First-principles data

Q: What does DFT (LDA) give for hafnium diselenide (HfSe$_2$) (R$\bar{3}$m) (at 0.5 GPa)?
A: The volume is 23.6 Å³ per atom.

Q: What does DFT-r2SCAN give for PdHgS2 (P3m1) (remark: doubtful: it relaxed to a cell whose proportions differ from the given one's by over 8%)?
A: The volume is 22.4 Å³ per atom.

Task: estimate the HISS result for CoTe$_5$ (P2/m) (at 3 GPa).
Answer: volume 26.4 Å³ per atom

Task: estimate the DFT-r2SCAN result for Ag$_2$AlBTe$_2$Se$_2$ (C2).
Answer: volume 24.6 Å³ per atom

Task: estimate the DFT-HSE06 result for Ba3Hf2O7 (I4/mmm).
Answer: volume 15.8 Å³ per atom

Task: estimate the DFT-PBEsol result for BaLa$_2$Co (R3m).
Answer: volume 34.6 Å³ per atom

Task: estimate the DFT-PBEsol result for lithium zinc phosphate (LiZnPO$_4$) (I$\bar{4}$) (-0.5% uniaxial deformation along [100]).
Answer: volume 11.8 Å³ per atom
In experiments on unstrained LiZnPO4 (Cc), the volume is 11.97 Å³/atom (diffraction).

Task: estimate the PET-OMat-S (machine-learned potential) result for P$_2$Te$_5$ (Fdd2).
Answer: volume 46.3 Å³ per atom

Task: estimate the PET-OMat-S (machine-learned potential) result for Ni$_2$PdInSn$_2$ (Imma).
Answer: volume 18.7 Å³ per atom

Q: What does r²SCAN+SOC give for Pt$_3$Mg (Cmmm)?
A: The volume is 15.2 Å³ per atom.
Measurements on Pt3Mg (P4/mmm) find a volume of 14.00 Å³/atom (diffraction).

Q: What does DFT-PBEsol give for HfZrCu (P4/mmm)?
A: The volume is 18.4 Å³ per atom.

Q: What does DFT-HSE06 give for CsLiS (R-3m)?
A: The volume is 32.4 Å³ per atom.